First-principles data

Formula, Symmetry, Case, lab value, Method, Remark, Result
(11-20) Ni3Co4 surface, R3, -, -, r2SCAN+rVV10, -, surface energy 2.99 J m-2
SrTi(BO3)2, R-3, -, -, r²SCAN, -, theoretical density 3.73 g/cm3; energy relative to the most stable decomposition products 8 meV atom⁻¹; E_coh 6.64 eV/atom
Cd8Dy3, R-3m, -, -, r2SCAN+rVV10, 4f moments left out, net magnetization 0.00 μB/atom
Ga6Ba5O14, Cmc2_1, -, -, a fit to the RPA's screening (on r2SCAN's bands), -, inverse screening length 1.34 Å⁻¹
Ti3CuO, Cmcm, (130) surface, -, r²SCAN, -, E_vac − EF 3.83 eV
Ba(N3)2, P21/m, -, -, r2SCAN with independent particles and HSE06's gap, -, Abbe no. 25.5; variation of the optical absorption onset with polarisation 0.22 eV; ion-clamped dielectric constant within the independent-particle approximation (IPA) 3.44; theoretical maximum solar cell efficiency for a film 500 nm thick 0.0 %; absorption coefficient at 589 nm 0.00 per μm
Pb3CdTm2, Cmmm, gap: HSE06, -, "r2SCAN, with independent particles", -, absorber thickness for OD = 3 at λ = 193 nm 52 nm; optical constant n of the film at a wavelength of 193 nm 0.85; Im(ñ) of the film at 193 nm 2.18
Sn3S4, C2/m, -, -, HSE06, -, electron Fermi-surface complexity factor calculated with the HSE06 hybrid functional 2.1; HSE06 electron effective mass along the lightest direction 0.10 m0; largest principal electron effective mass (HSE06) 1.12 m0; smallest HSE06-calculated vertical energy difference between the electron band and the next band near the CB edge 1.94 eV; assured electron complexity factor (HSE06) 2.1; assured electron density-of-states effective mass (HSE06) 0.34 m0
VTi2O4, C2/m, "temperature: 300, grain: 50", -, r2SCAN+U, without scattering by spins, "largest eigenvalue of κ_lat (r2SCAN+U, phonon BTE, T = 300 K) 22.57 W/m-K; r2SCAN+U BTE mean phonon thermal conductivity at 300 K neglecting phonon-isotope scattering 19.21 W/m-K; a-axis lattice thermal conductivity κ_lat at 300 K (r2SCAN+U, phonon BTE) 13.62 W/m-K; b-axis κL at 300 K from the phonon BTE with r2SCAN+U 20.79 W/m-K; κL along c at 300 K (r2SCAN+U, phonon BTE) 22.22 W/m-K"
InNi2Zr2, P4/mbm, -, -, r²SCAN, -, formation energy per atom -0.55 eV/atom
Ba3Sb2O6, P-1, -, volume = 20.26 Å³/atom (diffraction), r²SCAN, -, mean atomic volume 20.4 Å³/atom
ThOTe, P4/nmm, "temperature: 600, bands: hse06, carriers: holes, doping: 19", -, r2SCAN's bands fitted to HSE06's (with spin-orbit coupling), -, Eg of the adopted band structure in HSE06 with spin-orbit interaction 0.49 eV